How well do first-principles methods describe C5H5Ag2Cl2NS (P21/c)?

### Volume
| source | value | notes |
|---|---|---|
| r2SCAN+rVV10 | 12.79 Å³/atom | calculated |
| lab | 13.36 Å³/atom | 293 K, diffraction |